Simulation summary

Q: What does PBEsol give for scandium thallium tin bromide (ScTlSnBr6) (P312) (under uniaxial strain of -1.5% in the [1-100] direction) (remark: without LO-TO splitting)?
A: The top zone-centre optical mode is 229 1/cm.

Task: estimate the SevenNet-l3i5 (machine-learned potential) result for Sr3Ga3Ge2SbO14 (P321) (remark: without LO-TO splitting).
Answer: top zone-centre optical mode 770 1/cm

Task: estimate the HSE06 result for perovskite InBiO3 (Pna21) (+1.5% (010) biaxial strain, out-of-plane dimension fixed) (remark: without LO-TO splitting).
Answer: top zone-centre optical mode 591 1/cm

Task: estimate the PBEsol result for the Nb-V-W compound NbVW (I4mm) (same cell size and shape as VCrW) (remark: without LO-TO splitting).
Answer: top zone-centre optical mode 334 1/cm

Task: estimate the rev-vdW-DF2 result for r-BN (R3m) (+2% uniaxial strain along [11-20]) (remark: without LO-TO splitting).
Answer: top zone-centre optical mode 1321 1/cm
When unstrained BN (rhombohedral, ABC stacking, R3m) is measured, the highest zone-centre phonon is 1366 cm⁻¹ (powder, Raman spectroscopy).

Q: What does PBEsol give for SrTiN2 (R-3m) (remark: without LO-TO splitting)?
A: The top zone-centre optical mode is 622 1/cm.

Task: estimate the HSE06 result for the Ta-Nb-W-Mo compound TaNbWMo (P4mm) (remark: without LO-TO splitting).
Answer: top zone-centre optical mode 266 1/cm

Q: What does optB88-vdW give for the Pd-Al compound PdAl2 (Fm-3m) (+3.6% biaxial strain parallel to (001)) (remark: without LO-TO splitting)?
A: The top zone-centre optical mode is 297 1/cm.

Task: estimate the HSE06 result for chalcopyrite MgSiAs2 (I-42d) (remark: without LO-TO splitting).
Answer: top zone-centre optical mode 402 1/cm

Q: What does r2SCAN give for calcium zinc tungsten oxide (Ca2ZnWO6) (I4/m) (remark: without LO-TO splitting)?
A: The top zone-centre optical mode is 860 1/cm.

Q: What does PET-OMat-S (machine-learned potential) give for Fe4Y2Si3Ge (Amm2) (+2.4% biaxial strain parallel to (001)) (remark: without LO-TO splitting)?
A: The top zone-centre optical mode is 400 1/cm.

Q: What does r2SCAN give for In2GeO (R-3m) (remark: without LO-TO splitting)?
A: The top zone-centre optical mode is 579 1/cm.